Computed values

compound & symmetry & theory & volume [Å³ per atom] & measured \\
\hline
Pd2PtH2 & C2221 & PBEsol & 10.3 & - \\
double perovskite Ba2InTaO6 & - & r2SCAN+rVV10 & 14.2 & - \\
LiRh6BP3 & #187 & PBE & 13.2 & - \\
Li2LaAl & #225 & r2SCAN & 21.4 & - \\
SrPd2In2 & #139 & r2SCAN & 24.1 & - \\
AlSnO(BO3) & #62 & r2SCAN & 11.4 & - \\
Hg2MoO4 & #13 & r2SCAN+U+rVV10 & 18.6 & - \\
LiYC & #129 & HSE06 & 13.6 & - \\
Cs2PbSe2 & #15 & PBE & 45.0 & - \\
3R-NbSe2 & - & optB86b-vdW & 21.9 & volume = 21.62 Å³/atom (diffraction) \\
Rb2Pt3Se4 & #69 & r2SCAN+rVV10 & 26.7 & - \\
Ni3H4 & #221 & r2SCAN & 6.4 & - \\
Sc4Ru3Cl2 & #139 & r2SCAN+rVV10 & 17.7 & - \\
BaZr2SnO6 & #160 & r2SCAN+rVV10 & 14.8 & - \\
shandite-type Pd3Pb2Se2 & - & r2SCAN & 21.7 & - \\
Rb2CuTaSe4 & #70 & r2SCAN+rVV10 & 30.2 & volume = 31.01 Å³/atom (diffraction) \\
WO3 & #5 & r2SCAN+U & 13.9 & WO3 (P21/c): volume = 13.22 Å³/atom (diffraction) \\
CaYbZnBiAs & #36 & HSE06 & 27.1 & - \\
NbOCl2 & #70 & r2SCAN+rVV10 & 21.9 & - \\
La3Ti2N6 & #139 & r2SCAN & 14.6 & - \\
CuAu-ordered In0.5Ga0.5P & #115 & r2SCAN+rVV10 & 22.7 & - \\
TiPd3Zn2H & #65 & r2SCAN & 12.9 & - \\
ThHfTiO6 & #8 & r2SCAN & 13.7 & - \\
Na2ZnGaH2 & P4mm & r2SCAN & 17.9 & - \\
Ca3Zr2Ta2O12 & #146 & HSE06 & 13.2 & - \\
xenotime-type ScAsO4 & - & r2SCAN+rVV10 & 11.4 & - \\
ordered Mg2.5Hg1.5Ga & #123 & r2SCAN & 19.8 & - \\
TiP2 & #12 & PBEsol & 15.0 & - \\
NaSrHg2Pb2 & #187 & PBE & 30.3 & - \\
ordered CsIn0.5Al0.5F3 & #225 & r2SCAN+rVV10 & 17.9 & - \\
Cs2(HF2)Br & #12 & r2SCAN+rVV10 & 24.0 & - \\
CoRu2Al3Ge2 & P-1 & r2SCAN & 14.3 & - \\